Simulation summary

According to GW (G0W0@PBEsol), rutile TiO2 (space group P42/mnm) (+0.5% biaxial strain in the (001) plane) has a calculated minimum direct band gap of 3.269 eV. As measured, unstrained TiO2 (rutile, P42/mnm) has a smallest direct gap of 3.2 eV.
According to r2SCAN, TaGe (space group #194) has a ρ of 9.661 g/cc, a mean NN distance of 2.543 Å, a cell parameter a of 4.449 Å, a unit cell dimension c of 5.085 Å and a mean Ta-site bond distance (CN = 4) of 2.556 Å.
At the r2SCAN+SOC level, Sr2NbTiO6 (space group P4/mmm) (-2% uniaxial strain along [001]) shows a DOS near EF (about ±0.2 eV) of 0.209 states/eV per atom.
At the r2SCAN level, calcite-type indium(III) borate shows a conduction-band effective mass of 0.44 m_e.
At the PBEsol+SOC level, tellurium (space group #12) (at a pressure of 0.5 GPa) (remark: doubtful: the k-mesh, or the interpolation on it, may be too coarse) shows a DOS near EF (about ±0.4 eV) of 0.483 states/eV per atom.
At the rigid-ion Morse (force field) level, Co2SiO4 (space group Fd-3m) (+2% uniaxial strain along [001]) shows a mean atomic volume of 10 Å3/atom. As measured, unstrained Co2SiO4 (Pnma) has a volume of 10.56 Å³/atom (diffraction).
According to PET-OMat-S (machine-learned potential), PrOCl (space group P4/nmm) has a stiffness matrix element C44 of 26.23 GPa, a polycrystalline Poisson's ratio ν (Hill average) of 0.306, a vL (polycrystal) of 4.605 km s⁻¹, a transverse wave speed cT in a polycrystalline solid of 2.433 km s⁻¹ and a Debye temperature (elastic) of 301.9 K.
According to vdW-DF-cx, Tl (space group Im-3m) (remark: doubtful) has a DOS near EF (about ±0.2 eV) of 0.433 states/eV per atom.
At the B3PW91 level, ordered In0.5Ga0.5P (space group #156) shows a calculated electronic band gap of 1.7 eV. Experiment gives In0.5Ga0.5P (phase not stated) a band gap of 1.83 eV (p-type layer in tandem cell).
According to SevenNet-l3i5 (machine-learned potential), MgCdZnO3 (space group P1) (P1 order with 53% unlike pairs) has a mean atomic volume of 14 Å3/atom.
At the optB88-vdW level, a 2D sheet of Ti3S5Se (with the lattice vectors of Hf3S5Se) (remark: doubtful) shows a valence band maximum below the vacuum level of 6.1 eV.
At the r2SCAN+rVV10 level, WMoS2Te2 (space group P-6m2) (-1.6% biaxial strain in the (0001) plane) (remark: without LO-TO splitting) shows a maximum zone-center phonon frequency (no LO-TO splitting) of 447 cm⁻¹.
At the vdW-DF-C09 level, Nb3Al3C5 (space group #194) (at a pressure of 5 GPa) shows a DOS near EF (about ±0.4 eV) of 0.290 states/eV per atom.
At the MACE-MPA-0+D3(BJ) (machine-learned potential) level, HfZr2SnO8 (space group #21) shows a G_VRH of 31.93 GPa, an E_VRH of 89.79 GPa, a polycrystalline Poisson's ratio ν (Hill average) of 0.406, a vL (polycrystal) of 5.877 km s⁻¹, a transverse wave speed cT in a polycrystalline solid of 2.339 km s⁻¹ and a Debye temperature (elastic) of 324.2 K.
At the MACE-MPA-0 (machine-learned potential) level, AgSbSSe (space group #160) shows a mean atomic volume of 29 Å3/atom.
According to PBE, ordered Hf0.5Zr0.5Se2 (space group #7) ((010) plane strained biaxially by -2%) has a cell parameter a of 6.289 Å, a unit-cell edge length b of 6.813 Å, a unit cell dimension c of 6.354 Å, a ρ of 7.144 g/cc, a mean NN distance of 2.655 Å and a shortest Zr–neighbor distance in the first coordination shell of 2.611 Å.
According to HSE06@PBE, monoclinic ZrO2 (space group P21/c) has a calculated minimum direct band gap of 5.592 eV. Measurements on it find a smallest direct gap of 5.3 eV (monoclinic, electron energy loss spectroscopy).
According to HSE06, Sr2ZrPbO6 (space group #123) has a calculated electronic band gap of 1.8 eV.
According to SevenNet-l3i5 (machine-learned potential), Ga5BAs6 (space group #156) ((10-10)-plane biaxial strain: +3%, cell clamped out of plane) has an E_strained − E_unstrained of 17.52 meV per atom and a mean biaxial stress (tension positive) of 3.940 GPa.
At the PET-OMat-S (machine-learned potential) level, GeTaCSn (space group #25) (remark: doubtful: it relaxed to a cell whose proportions differ from the given one's by over 8%) shows a mean atomic volume of 20 Å3/atom.
At the HSE06@PBE level, Mg2ZnO3 (space group P-6m2) (+1.2% uniaxial strain along [1-100]) shows a calculated minimum direct band gap of 4.014 eV.
At the rev-vdW-DF2 level, GaB5N6 (space group P-62m) (-2.4% biaxial strain in the (11-20) plane) (remark: doubtful) shows a conduction-band effective mass of 0.71 m_e.
At the PBE level, ZrCo6Ge6 (space group #191) shows a mean atomic volume of 13 Å3/atom. In the lab, it shows a volume of 13.32 Å³/atom (diffraction).
According to PET-OMat-S (machine-learned potential), In5GaNAs5 (space group #8) (uniaxial strain ε = -1.5% along [001]) has a mean atomic volume of 26 Å3/atom.
According to PBE, ordered Cd0.5Zn0.5Te (space group #160) has a mean atomic volume of 33 Å3/atom.
At the PBE level, BaCO3 (space group P63/mmc) shows an E_form of -2.2 eV per atom. In experiments on BaCO3 (witherite, Pnma), the formation enthalpy is -1216.3 kJ/mol (298 K).
According to PET-OMAD-S (machine-learned potential), Na4CdTl3 (space group #115) has a stiffness matrix element C44 of 19.38 GPa.
At the LDA level, NbWSe2S2 (space group #156) (remark: doubtful: it includes the strain energy of another functional's geometry) shows an E_form of -0.9 eV per atom.
According to PBE, molybdenum diboride (space group #194) has a mean atomic volume of 9 Å3/atom. In experiments on MoB2 (P6/mmm), the volume is 8.27 Å³/atom (diffraction).
According to PBE+D3(BJ), ordered MoS0.75Te1.25 (space group #6) ((001) plane strained biaxially by -1.5%) has a mean atomic volume of 21 Å3/atom.
According to SevenNet-0 (machine-learned potential), bismoclite (bismuth(III) oxychloride) has a mean atomic volume of 21 Å3/atom. Experimentally, BiOCl (P4/nmm) has a volume of 18.49 Å³/atom (293 K, diffraction).
At the PBE level, ordered Sn0.375Si0.625 (space group #215) shows a directionally averaged hole effective mass (harmonic mean) of 0.131 m_e, a G_VRH of 41.55 GPa, an E_VRH of 102.0 GPa, a stiffness matrix element C11 of 103.1 GPa and a stiffness matrix element C12 of 41.78 GPa.